Mg3HfIn4 in C2/m, #12, tin atom occupying an indium lattice site (Sn_{In}), 1 in 16 by N12 → density of states within about 0.4 eV of the Fermi energy 0.475 states/eV per atom
Ba4SbBr5 in C2/m, Cl substituting for Br (3-fold site), 1 in 15 by HSE06 → calculated widest gap in the density of states around E_F 2.324 eV, calculated ε(lowest unoccupied) − ε(highest occupied) 2.324 eV
ordered Sc0.625In0.375N in Amm2, #38, neutral lithium at an interstitial site (Li_{i}), 32-atom cell by r²SCAN → maximum host-atom displacement 0.269 Å
TiPd4 in I4/m, #87, neutral titanium vacancy defect (Vac_{Ti}), 30-atom cell by PBEsol → density of states within about 0.4 eV of the Fermi energy 0.847 states/eV per atom
Ru5Ni3 in P-6m2, #187 by SevenNet-0 (machine-learned potential) → elastic modulus C44 21.55 GPa, Voigt-Reuss-Hill Poisson ratio ν_VRH 0.435, longitudinal sound velocity v_l (polycrystalline) 5.290 km/s, polycrystalline transverse sound velocity 1.798 km/s, Θ_D (elastic) 259.9 K
ordered Rb0.6Li0.4I in Immm, #71 by HSE06 → lattice constant a 4.588 Å, unit cell dimension b 6.264 Å, lattice parameter c 27.30 Å
Cd2SnO4 (cadmium orthostannate) in C2/m, #12 by HSE06 → lattice constant a 11.25 Å, unit cell dimension b 3.283 Å, lattice parameter c 5.685 Å, crystallographic density D_x 7.086 g/cm3, mean nearest-neighbour distance 2.079 Å, conventional unit-cell parameter β 114.5 deg
TiTa2Mo in Immm, #71, tungsten atom occupying a tantalum lattice site (W_{Ta}), 1 in 18 by r2SCAN+rVV10 (remark: doubtful: it includes the strain energy of another functional's geometry) → ΔE_sub -0.10 eV
LiLa2FeO6 in R-3, #148 by PBEsol+DMFT (remark: not the ground state) → largest screened d-shell local moment in the paramagnetic phase 2.819 μ_B, largest instantaneous d-shell magnetic moment 3.089 μ_B
MgIn2SnAs4 in I-42m, #121, germanium atom occupying an indium lattice site (Ge_{In}), 1 in 10 by LDA (remark: doubtful: it includes the strain energy of another functional's geometry) → ΔE_sub 1.08 eV
Ta2Mo5 in R-3m, (10-11) surface, 3.8 Å film by PBEsol → work function Φ 4.13 eV
ordered IrSbTe0.75S0.25 in R3, #146 by HSEsol → calculated electronic band gap 1.28 eV
(100) Cs2TlCl5 surface in I4mm, #107, 7.7 Å film by HSE06 → electron affinity (EA) 4.17 eV
Mg4Ga2BiSbN8 in Pm, #6 by optB88-vdW (remark: doubtful: it includes the strain energy of another functional's geometry) → heat of formation -0.50 eV/atom
In6P5As in Pm, #6, selenium atom occupying an arsenic lattice site (Se_{As}), 1 in 4 by LDA (remark: doubtful: it includes the strain energy of another functional's geometry) → ΔE_sub -0.10 eV
SnS2 (tin(IV) sulfide) in I4_1/amd, #141 by r²SCAN → calculated widest gap in the density of states around E_F 1.535 eV, calculated ε(lowest unoccupied) − ε(highest occupied) 1.535 eV; vs lab value: SnS2 (hexagonal, P-3m1): band gap = 2.3 eV
(100) Ti2Ru3Ni2Al3 surface in C2/m, #12, 11.9 Å film by r2SCAN+rVV10 → surface energy per unit area 2.73 J m⁻²
ordered Zr0.5Ti0.5Se2 in P2/m, #10, rhodium atom occupying a titanium lattice site (Rh_{Ti}), 25% Rh by r2SCAN+D3(BJ)-ATM → density of states within about 0.4 eV of the Fermi energy 0.256 states/eV per atom
(100) CaAuInGa surface in C2/m, #12, 15.6 Å film by BEEF-vdW (remark: doubtful: it includes the strain energy of another functional's geometry) → surface energy per unit area 0.68 J m⁻²
BeZnSe2, thin (010)-oriented layer, about 8 Å thick ({110} on the underlying cubic axes), with Te for the outermost Se by HSE12s → calculated minimum direct band gap 2.029 eV
G-phase MnAl12, niobium atom occupying a manganese lattice site (Nb_{Mn}), 1 in 4 by PBEsol → ΔE_sub 0.20 eV
(11-20) La2ZnCrO6 surface in R-3, #148, 8.3 Å film by HSEsol → calculated electronic band gap 2.10 eV
ordered SnSi2.5Ge1.5C2 in Cm, #8 by vdW-DF3-opt2 (remark: doubtful: it includes the strain energy of another functional's geometry) → heat of formation 0.35 eV/atom
Fe4RhPt in F-43m, #216, neutral rhodium on the platinum site (Rh_{Pt}), 24-atom cell, from the pure elements by revTPSS (remark: doubtful: it includes the strain energy of another functional's geometry) → defect formation enthalpy ΔH_f 0.68 eV
RbAgO2 in C2/c, N substituting for O, 1 in 16 by HSE06 → calculated widest gap in the density of states around E_F 2.940 eV, calculated ε(lowest unoccupied) − ε(highest occupied) 2.940 eV, net spin magnetisation per cell 1 μ_B, largest atomic spin magnetic moment 0.839 μ_B
α-TiAu, bismuth atom occupying a gold lattice site (Bi_{Au}), 12.5% Bi by PBEsol → density of states within about 0.4 eV of the Fermi energy 0.713 states/eV per atom
Mg3Ir2Cu in C2/m, #12, silver atom occupying an iridium lattice site (Ag_{Ir}), 1 in 8 by PBEsol → density of states within about 0.4 eV of the Fermi energy 0.301 states/eV per atom
TiTe2 (titanium(IV) telluride) in P6_3mc, #186, 2D sheet, 1 layer by HSE12s+SOC → calculated electronic band gap 0.00 eV; vs lab value: bulk TiTe2 (P-3m1): band gap = 0 eV (metallic, no gap)
ordered Mg0.25Cd0.375Zn0.375S in Pm, #6, neutral cadmium vacancy defect (Vac_{Cd}) (site 1 of 3), 32-atom cell by r²SCAN → mean outward relaxation of the nearest neighbours around the defect -0.064 Å, maximum host-atom displacement 0.137 Å
(10-10) ordered Si0.5Sn0.5 surface in P-3m1, #164, 7.3 Å film, hydrogen-capped by r²SCAN → surface energy γ relative to the bulk crystal and gas-phase H2 0.273 J m⁻²
Mg2Ir3Sb in P-3m1, #164 by HSE06 (remark: doubtful: it includes the strain energy of another functional's geometry) → heat of formation -0.46 eV/atom
(010) BeGeN2 surface in Pna2_1, #33, 14.8 Å film by HISS+SOC → electron affinity (EA) 2.67 eV